Calculated properties

Experiment gives CdS (P63mc) a bulk modulus of 61.5 GPa. When wurtzite cadmium sulphide in P6₃mc is calculated with r2SCAN0, the bulk modulus B is 64 GPa.
In the lab, DyVO4 (I41/amd) shows a bulk modulus of 140 GPa (from the elastic constants). We ran vdW-DF3-opt2 on zircon-type dysprosium vanadate and found that its bulk modulus B is 141 GPa.
Experimentally, AlSb (F-43m) has a bulk modulus of 58.2 GPa (zincblende). When AlSb (aluminum antimonide) is calculated with MS2, the bulk modulus B is 55 GPa.
When Al₂Co₃Si₃O₁₂ garnet is calculated with r2SCAN+rVV10, the bulk modulus B is 193 GPa.
Experimentally, K2Mg(CO3)2 (R-3m) has a bulk modulus of 57 GPa (single crystal, synchrotron single-crystal XRD in a diamond-anvil cell). When K₂Mg(CO₃)₂ (potassium magnesium carbonate) in R-3m is calculated with MS2, Reuss's bound, as under hydrostatic pressure, the bulk modulus B is 51 GPa.
In experiments on MgB2 (P6/mmm), the bulk modulus is 155 GPa (hexagonal MgB2 (AlB2 type), powder, 300 K, synchrotron x-ray diffraction in diamond anvil cell). When AlB2-type magnesium diboride is calculated with PBE+D3, the bulk modulus B is 156 GPa.
Experimentally, ZnSiP2 (I-42d) has a bulk modulus of 97.5 GPa (powder). We ran B3LYP on chalcopyrite zinc silicon phosphide in I-42d and found that its bulk modulus B is 83 GPa.
In experiments on Lu (P63/mmc), the bulk modulus is 47.6 GPa (CRC handbook value). When Lu (lutetium) in P6₃/mmc is calculated with optB88-vdW, the bulk modulus B is 50 GPa.
In experiments on YbSe (Fm-3m), the bulk modulus is 61 GPa. We ran vdW-DF-cx on rock-salt YbSe in Fm-3m and found that its bulk modulus B is 59 GPa.
Measurements on Cr2GeC (P63/mmc) find a bulk modulus of 182 GPa (MAX phase). When chromium germanium carbide MAX phase in P6₃/mmc is calculated with vdW-DF3-opt2, the bulk modulus B is 197 GPa.
In experiments on Pb5Ge3O11 (P3), the bulk modulus is 39.51 GPa (trigonal, single crystal, 298 K, Hill average of single-crystal constants, adiabatic, ultrasonic pulse). When Pb₅Ge₃O₁₁ (lead germanate) in P3 is calculated with MS2, the bulk modulus B is 37 GPa.
Experiment gives CsH (Fm-3m) a bulk modulus of 8.1 GPa (Equation of state fit to V(P) over 0-0.8 GPa). When rock-salt CsH in Fm-3m is calculated with PET-MAD, Reuss's bound at 300 K, on a structure that the potential relaxed and DFT didn't, the bulk modulus B is 8 GPa.
Experiment gives Cd (P63/mmc) a bulk modulus of 44.8 GPa (isothermal, piston-cylinder compression). We ran revPBE+D3 on hcp cadmium metal in P6₃/mmc and found that its bulk modulus B is 58 GPa.
In experiments on CaO (Fm-3m), the bulk modulus is 112 GPa (298 K, isothermal). We ran revTPSS on CaO (quicklime) and found that its bulk modulus B is 110 GPa.
When inverse spinel magnesium indium sulfide in Imma is calculated with vdW-DF3-opt2, the bulk modulus B is 70 GPa.
Experiment gives Sb2S3 (Pnma) a bulk modulus of 26.9 GPa (pressure-volume equation of state). When stibnite antimony sulfide in Pnma is calculated with r2SCANh, Reuss's bound, as under hydrostatic pressure, the bulk modulus B is 16 GPa.
Experimentally, Re (P63/mmc) has a bulk modulus of 372 GPa (300 K). When hcp rhenium is calculated with r2SCAN, the bulk modulus B is 392 GPa.
In the lab, AgGaS2 (I-42d) shows a bulk modulus of 60 GPa (isothermal, static compression). When chalcopyrite AgGaS2 in I-42d is calculated with HSE06+D3, the bulk modulus B is 73 GPa.
We ran r2SCAN on CsCl-type CdTm and found that its bulk modulus B is 67 GPa.
We ran SCAN on Tl3AsSe3 in R3m and found that its bulk modulus B is 20 GPa.
Experiment gives BiVO4 (C2/c) a bulk modulus of 150 GPa. When tetragonal zircon BiVO4 in I41/amd is calculated with BEEF-vdW, the bulk modulus B is 104 GPa.
We ran vdW-DF2 on ReB₄ (rhenium tetraboride) in P6₃/mmc and found that its bulk modulus B is 278 GPa.
We ran r2SCAN+D4 on MnP-type cobalt monophosphide and found that its bulk modulus B is 206 GPa.
We ran vdW-DF3-opt2 on perovskite neodymium scandate and found that its bulk modulus B is 170 GPa.